Computed values

Task: estimate the r2SCAN+rVV10 result for Al3Cu2 in I4/mmm (at 4 GPa).
Answer: average DOS within approximately ±0.2 eV of the Fermi level 0.319 states/eV per atom

Task: estimate the PET-OMat-S (machine-learned potential) result for CsKNaSb in P-3m1 (remark: without LO-TO splitting).
Answer: highest optical phonon frequency at Γ 139 1/cm

Task: estimate the EAM (force field) result for Ti3W5 in Im-3m.
Answer: bulk elastic modulus 231 GPa

Task: estimate the r2SCAN+rVV10 result for ZrGe2 in Fddd (on the lattice of TaGe2).
Answer: average DOS within approximately ±0.2 eV of the Fermi level 0.278 states/eV per atom

Q: What does r2SCAN+rVV10 give for Pb4Br4ICl3 in Cm?
A: The volume per atom is 34 Å³ per atom.

Task: estimate the PBEsol result for Ba2Ti3MnAs4O2 in Fmmm.
Answer: volume per atom 19 Å³ per atom

Q: What does MACE-MPA-0 (machine-learned potential) give for FeCoNi2 in P4/mmm (+1% biaxial strain in the (001) plane)?
A: The lowest q = 0 optical phonon frequency ν_opt (minus sign if imaginary) is 179.2 1/cm.

Q: What does r2SCAN give for Zn6SeO5 in P31m?
A: The κ_l,avg (300 K) is 11.97 W/m-K, the in-plane (⊥ c) lattice thermal conductivity at room temperature is 11.64 W/m-K, the lattice thermal conductivity in the c direction at room temperature is 12.63 W/m-K and the Tr(κ_L)/3 at room temperature with zero isotopic mass variance is 12.46 W/m-K.

Task: estimate the r2SCAN+SOC result for YSc3Al2N6 in P2/m.
Answer: electron band mass 0.28 m_0

Task: estimate the PBEsol result for scheelite-type HfSiO4 in I4_1/a (+2.4% biaxial strain in the (110) plane).
Answer: volume per atom 10 Å³ per atom
In experiments on unstrained HfSiO4 (I41/amd), the volume is 10.73 Å³/atom (diffraction).

Task: estimate the PBEsol result for TiMoRu3Ni3 in P4mm.
Answer: resistivity ρ at 300 K 25 μΩ·cm

Q: What does r2SCAN give for CuInSiO4 in Imma?
A: The ΔE_f is -1.9 eV atom⁻¹.

Task: estimate the N12 result for AgPbSeF in P4/nmm (-1.5% biaxial strain in the (001) plane, other dimensions held).
Answer: E(ε) − E(0) 5.181 meV atom⁻¹ and avg. in-plane stress (+ = tension) -2.447 GPa

Task: estimate the LDA result for AlSe in Fm-3m.
Answer: volume per atom 19 Å³ per atom

Task: estimate the DD-PBE0 result for BaScAgS2Se in Cmcm (at 2 GPa).
Answer: computed lowest direct band-gap energy E_dir 2.101 eV

Task: estimate the PBEsol+D3(BJ) result for PbCdSTe in P3m1.
Answer: hole eff. mass (directional harmonic avg.) 0.377 m_0

Q: What does PBEsol give for Ba2Al3Sn in Pmm2?
A: The resistivity ρ at 300 K is 120 μΩ·cm.

Q: What does sX-LDA give for LiLaPtSn in F-43m (on the lattice of LiScPtSn)?
A: The computed lowest direct band-gap energy E_dir is 1.031 eV.

Q: What does PBEsol give for SrAl2H2 in P-3m1 (remark: without LO-TO splitting)?
A: The highest optical phonon frequency at Γ is 1338 1/cm.

Q: What does PBEsol give for RbClF6 in R-3m (remark: doubtful)?
A: The electron band mass is 3.18 m_0.

Task: estimate the mTASK result for Be2Zn2Se3Te in R3m.
Answer: hole eff. mass (directional harmonic avg.) 0.332 m_0

Q: What does HSE06 give for two-layer pseudowollastonite (CaSiO3) in C2/c?
A: The computed bandgap is 6.5 eV.

Task: estimate the SevenNet-l3i5 (machine-learned potential) result for Sr2Co2GaGe in P4mm.
Answer: modulus of rigidity (Hill average) 19.94 GPa, modulus of elasticity (Hill average) 52.35 GPa, stiffness matrix element C11 92.77 GPa, stiffness matrix element C12 29.08 GPa, stiffness matrix element C13 32.72 GPa and stiffness matrix element C33 55.42 GPa

Q: What does PBEsol give for Zr2Cu2GaAl in P-6m2?
A: The average DOS within approximately ±0.2 eV of the Fermi level is 0.823 states/eV per atom, the modulus of rigidity (Hill average) is 69.36 GPa, the modulus of elasticity (Hill average) is 176.6 GPa, the stiffness matrix element C11 is 238.9 GPa, the stiffness matrix element C12 is 79.30 GPa and the stiffness matrix element C13 is 97.43 GPa.